Within r²SCAN, LiCrS2 in P-3m1 (remark: not the ground state) is found to have a largest local magnetic moment (spin contribution) of 3.000 Bohr magnetons. Experimentally, it has an ordered moment of 2.26 μB (powder, for Cr, neutron diffraction). Within GGA-PBE, BaCaCr2O6 in P4/mmm, no. 123 (-3% biaxial strain in the (001) plane, other dimensions held) (remark: not the ground state; doubtful) is found to have a largest local magnetic moment (spin contribution) of 1.719 Bohr magnetons. LaCeBr6 in P-6, no. 174 (-1.5% uniaxial strain along [0001]) was studied in LDA, where its largest local magnetic moment (spin contribution) equals 1.091 Bohr magnetons. MnHg2Te3 in Cm (+4.5% shear strain between [010] and [001]) was studied in GGA-PBE, where its largest local magnetic moment (spin contribution) equals 4.702 Bohr magnetons, its E_strained − E_unstrained equals 2.328 meV per atom and its shearing stress equals 0.471 GPa. Within GGA-PBEsol, MnVSb2Br2 in Pm, no. 6 is found to have a largest local magnetic moment (spin contribution) of 3.207 Bohr magnetons. MnSiN2 in Pna21, no. 33 was studied in LDA, where its largest local magnetic moment (spin contribution) equals 4.098 Bohr magnetons. NiHgF3 in Pm-3m, no. 221 (spins alternating (110) planes) was studied in GGA-PBEsol, where its largest local magnetic moment (spin contribution) equals 1.552 Bohr magnetons and its ΔE relative to the ferromagnetic (FM) start equals -169.7 meV per Ni atom. Within r²SCAN, Eu2CrMnSb4 in Imm2, no. 44 is found to have a largest local magnetic moment (spin contribution) of 6.807 Bohr magnetons. Bi4MnGa7O18 in P2, no. 3 was studied in r²SCAN, where its largest local magnetic moment (spin contribution) equals 3.730 Bohr magnetons. KYVO4 in Pbcm, no. 57 was studied in r²SCAN, where its largest local magnetic moment (spin contribution) equals 0.950 Bohr magnetons. AgVTiO4 in Cmcm was studied in r²SCAN, where its largest local magnetic moment (spin contribution) equals 1.700 Bohr magnetons. Gd3Fe2Pt5Sb4 in C2/m, no. 12 was studied in PBE+U, where its largest local magnetic moment (spin contribution) equals 6.910 Bohr magnetons. KTlCr2F6 in Fm-3m, no. 225 was studied in r²SCAN, where its largest local magnetic moment (spin contribution) equals 3.571 Bohr magnetons. EuIn2As2 in P63/mmc, no. 194 was studied in PBE+D3(BJ)+U, where its largest local magnetic moment (spin contribution) equals 6.730 Bohr magnetons. Ti2Ta2Co2C in I-4m2, no. 119 was studied in GGA-PBE, where its largest local magnetic moment (spin contribution) equals 0.120 Bohr magnetons. Within GGA-PBEsol, NiHI in P63/mmc, no. 194 (on the lattice of VHI) is found to have a largest local magnetic moment (spin contribution) of 0.000 Bohr magnetons.